{"formula": "rhombohedral PbSiGe2", "sg": "R3m", "xc": "GGA-PBE", "enthalpy of formation [eV/atom]": 0.22}
{"formula": "O1-NiO2", "sg": "P-3m1", "case": "+1% biaxial strain in (0001), no Poisson relaxation", "xc": "PBE+D3(BJ)", "remark": "doubtful", "average high-frequency dielectric constant": 13.34}
{"formula": "high quartz (SiO2)", "case": "[1-100] axis strained uniaxially by -1.5%", "xc": "HSE06@PBE", "theoretical band gap [eV]": 7.45, "measured": "unstrained SiO2 (phase not stated): band gap = 9.0 eV (300 K)"}
{"formula": "TiWO5", "sg": "I4mm", "xc": "SevenNet-l3i5 (machine-learned potential)", "lowest optical phonon frequency at Γ (imaginary shown as negative) [cm^-1]": -186.1}
{"formula": "tetragonal Nb2PbBaO6", "sg": "P4/mmm", "xc": "SevenNet-l3i5 (machine-learned potential)", "enthalpy of formation [eV/atom]": -2.34}
{"formula": "cubic SnAg2Br6", "sg": "Fm-3m", "xc": "GGA-PBE", "enthalpy of formation [eV/atom]": -0.38}
{"formula": "CdGeSb2Se5", "sg": "P3m1", "case": "-1% biaxial strain in the (0001) plane", "xc": "HSE06@PBE", "remark": "doubtful: the step to a band edge, which was taken from another method's bands, may not hold here", "theoretical direct band gap [eV]": 0.550}
{"formula": "cubic PtCoMoTi", "sg": "F-43m", "xc": "GGA-PBE", "remark": "not the ground state", "density [g/cm^3]": 11.62, "nearest-neighbor distance averaged over all atoms [angstrom]": 2.643, "a [angstrom]": 6.103, "average distance from the Pt site to its 8 nearest neighbors [angstrom]": 2.643}
{"formula": "monoclinic AlGa4InSb6", "sg": "Cm", "case": "-1.5% isotropic strain within the (001) plane", "xc": "LDA", "remark": "doubtful: the gap is so narrow that the bands may be crossed or inverted", "theoretical band gap [eV]": 0.05}
{"formula": "In2GaAlSb4", "sg": "P-4m2", "xc": "MACE-MPA-0 (machine-learned potential)", "volume per atom [Å3/atom]": 32.8}
{"formula": "monoclinic GaIn3SbAs3", "sg": "Pm", "case": "-0.75% isotropic strain within the (001) plane", "xc": "WC", "theoretical band gap [eV]": 0.00}
{"formula": "tetragonal PbSrF4", "sg": "P4/nmm", "xc": "PBE+D3(BJ)", "electron effective mass [m_e]": 0.64}
{"formula": "tetragonal Ga2Ag2Ce", "sg": "I4/mmm", "xc": "GGA-PBE", "remark": "doubtful", "electronic DOS in a window of about ±0.2 eV centered on the Fermi energy [states/eV per atom]": 0.563, "spin polarization near EF [%]": -3.68}
{"formula": "orthorhombic SnHfO4", "sg": "Cmmm", "xc": "SCAN", "lowest optical phonon frequency at Γ (imaginary shown as negative) [cm^-1]": 115.5}
{"formula": "PbBi2TiO6", "sg": "R32", "case": "at 6 GPa", "xc": "GGA-PBE", "electron effective mass [m_e]": 3.21}
{"formula": "hexagonal Co3Mn", "sg": "P-6m2", "xc": "MEAM (force field)", "remark": "without LO-TO splitting", "highest optical phonon frequency at Γ [cm^-1]": 264}
{"formula": "cubic SnTi3", "sg": "Pm-3m", "xc": "GGA-PBE", "volume per atom [Å3/atom]": 18.0}
{"formula": "Hg2ZnSTe2", "sg": "P3m1", "case": "on the lattice of Cd2ZnSTe2", "xc": "GGA-PBE", "VRH shear modulus G [GPa]": 10.85, "Young's modulus E in the Hill approximation [GPa]": 29.95, "second-order elastic constant C11 [GPa]": 53.01, "second-order elastic constant C12 [GPa]": 35.52, "second-order elastic constant C13 [GPa]": 30.62, "second-order elastic constant C33 [GPa]": 80.48}
{"formula": "tetragonal GaAgO2", "sg": "P4/mmm", "xc": "PBE+D3(BJ)", "lowest optical phonon frequency at Γ (imaginary shown as negative) [cm^-1]": -245.7}
{"formula": "L12 Pd3Sc", "xc": "GGA-PBEsol", "density [g/cm^3]": 9.858, "nearest-neighbor distance averaged over all atoms [angstrom]": 2.789, "a [angstrom]": 3.944, "average distance from the Pd site to its 12 nearest neighbors [angstrom]": 2.789, "measured": "a = 3.982 Å (diffraction)"}
{"formula": "Ta6SnGe", "sg": "Pm-3", "case": "+1% biaxial strain in the (001) plane", "xc": "PET-OMat-S (machine-learned potential)", "E_strained − E_unstrained [meV atom⁻¹]": 2.472, "mean in-plane stress (negative in compression) [GPa]": 2.197}
{"formula": "orthorhombic Cd2Sn2Se3Te", "sg": "Pmmm", "xc": "LDA", "remark": "doubtful: it includes the strain energy of another functional's geometry", "enthalpy of formation [eV/atom]": -0.32}
{"formula": "monoclinic TaTi2HfO8", "sg": "Pm", "case": "using the HfTi2VO8 cell parameters", "xc": "r²SCAN", "magnetization M [μB per atom]": 0.08}
{"formula": "tetragonal ordered Zr0.5Ti0.5O2", "sg": "P-4m2", "case": "P = 6 GPa", "xc": "GGA-PBE", "remark": "doubtful", "electron effective mass [m_e]": 1.05}
{"formula": "Mo2ZrO8", "case": "atomically thin sheet, strained +0.5% along both in-plane axes", "xc": "r²SCAN", "ionisation energy [eV]": 9.18}
{"formula": "cubic W4RbCsN12", "sg": "F-43m", "case": "using the CsRbW4O12 cell parameters", "xc": "GGA-PBEsol", "electronic DOS in a window of about ±0.4 eV centered on the Fermi energy [states/eV per atom]": 0.775}
{"formula": "HfWO5", "sg": "I4mm", "case": "at 4.5 GPa", "xc": "GGA-PBE", "theoretical direct band gap [eV]": 1.696}
{"formula": "orthorhombic Co5IrZrGe6", "sg": "Cmm2", "xc": "GGA-PBE", "remark": "doubtful: it includes the strain energy of another functional's geometry", "enthalpy of formation [eV/atom]": -0.30}
{"formula": "orthorhombic Al3MgB8", "sg": "Pmmm", "case": "+3.6% isotropic strain within the (001) plane", "xc": "GGA-PBEsol", "lowest optical phonon frequency at Γ (imaginary shown as negative) [cm^-1]": 181.1}
{"formula": "tetragonal HfBa2O4", "sg": "I4/mmm", "case": "[001] axis strained uniaxially by -2%", "xc": "GGA-PBE", "theoretical band gap [eV]": 3.43}
{"formula": "orthorhombic TaPb2ScO6", "sg": "Amm2", "case": "+2.4% isotropic strain within the (010) plane", "xc": "SevenNet-l3i5 (machine-learned potential)", "remark": "without LO-TO splitting", "highest optical phonon frequency at Γ [cm^-1]": 666, "measured": "unstrained TaPb2ScO6 (Fm-3m): highest zone-centre phonon = 823 cm⁻¹ (single crystal, Raman scattering)"}
{"formula": "monoclinic Ga4PAs2Sb", "sg": "Pm", "xc": "GGA-PBEsol", "minimum first-shell distance around P [angstrom]": 2.362, "d_max from P to its first coordination shell [angstrom]": 2.435}